DFT results

orthorhombic Ag4In2SnSb in Pmm2; MACE-MPA-0 (machine-learned potential); mean atomic volume: 22.5 Å^3/atom
Mn2Co2N in P4/mmm, +1% biaxial strain in the (110) plane; PET-OMat-S (machine-learned potential); strain-induced change in total energy: 2.020 meV/atom; average in-plane stress (tensile positive): 2.929 GPa
orthorhombic Nb2WCrN4 in Amm2; DFT (PBEsol); net magnetization: 0.18 μB per atom
orthorhombic GeSi2O6 in C222, -0.5% biaxial strain in the (001) plane; HSE06@PBE; calculated electronic band gap: 6.57 eV
GeBi2Te4, freestanding sheet; PW91; conduction-band effective mass: 0.11 mₑ
In2SbF, sheet; vdW-DF-C09; calculated smallest valence-to-conduction band gap at the same k-point: 0.727 eV
cubic GaSb, on the lattice of GaBi; r2SCAN meta-GGA (remark: without LO-TO splitting); highest phonon wavenumber at q = 0 (without LO–TO splitting): 194 cm⁻¹; vs lab value: GaSb (F-43m): highest zone-centre phonon = 226 cm⁻¹ (by Raman scattering, on a bulk sample)
monoclinic In4Al2Sb2PN3 in Pm; DFT (PBEsol) (remark: doubtful); density of states within about 0.4 eV of the Fermi energy: 0.148 states/eV per atom
orthorhombic YAl2InN4 in Cmmm; PET-MAD-S 1.6 (machine-learned potential); mean atomic volume: 11.3 Å^3/atom
2H graphite (C); DFT-LDA; mean atomic volume: 8.6 Å^3/atom; vs lab value: volume = 8.82 Å³/atom (diffraction)
triclinic TaVO5 in P1, on the lattice of TaNbO5; DFT (PBE) (remark: doubtful); conduction-band effective mass: 4.53 mₑ
orthorhombic SiZrO4 in Cmmm; PBE0@PBE; calculated electronic band gap: 4.15 eV; vs lab value: SiZrO4 (amorphous): band gap = 6.0 eV
cubic Y2Mn2O7 in Fd-3m, +1.5% biaxial strain in the (001) plane, other dimensions held; DFT (PBEsol); net magnetization: 0.55 μB per atom; vs lab value: unstrained Y2Mn2O7 (Fd-3m): saturation moment per atom = 0.4818 μB (powder, 5 K, magnetization versus field)
TiNb2N3 in P-3m1; PET-OMAD-S (machine-learned potential); ΔHf: -1.45 eV per atom
ScYSi2O7 in C2; DFT-LDA (remark: doubtful: it includes the strain energy of another functional's geometry); ΔHf: -3.59 eV per atom
tetragonal In3P2As in I-4m2, -1.6% biaxial strain in the (100) plane; DFT (PBEsol) (remark: doubtful: the gap is so narrow that the bands may be inverted); conduction-band effective mass: 0.03 mₑ
orthorhombic K2BiSbF12 in Cmmm; HSEsol; calculated smallest valence-to-conduction band gap at the same k-point: 5.216 eV
rhombohedral Li3Al2 in R-3m, +3% biaxial strain in the (0001) plane; PET-MAD-S 1.6 (machine-learned potential); mean atomic volume: 17.3 Å^3/atom
HfTa2Nb2N5 in I4mm, +1.6% biaxial strain in the (001) plane, other dimensions held; DFT (PBEsol) (remark: doubtful); density of states within about 0.2 eV of the Fermi energy: 0.386 states/eV per atom; strain-induced change in total energy: 14.19 meV/atom
trigonal CdZrCSe in P3m1, +1% uniaxial strain along [0001]; DFT-LDA; strain-induced change in total energy: 0.533 meV/atom; σ_uniaxial (tensile > 0): 0.794 GPa
trigonal ReSSe in P-3m1; optB88-vdW (remark: without LO-TO splitting); highest phonon wavenumber at q = 0 (without LO–TO splitting): 376 cm⁻¹
tetragonal Ca6PAsCl6 in P4/mmm; PET-OMAD-S (machine-learned potential); G_VRH: 28.55 GPa; VRH-averaged elastic modulus E: 70.24 GPa; elastic stiffness coefficient c11: 102.2 GPa; elastic stiffness coefficient c12: 14.07 GPa; elastic stiffness coefficient c13: 13.94 GPa; elastic stiffness coefficient c33: 102.1 GPa
hexagonal Ge3Sn3N8 in P-6; DFT (PBE); calculated electronic band gap: 0.55 eV
trigonal Co2Ag2AlP in P3m1; SevenNet-l3i5 (machine-learned potential); elastic stiffness coefficient c44: 27.27 GPa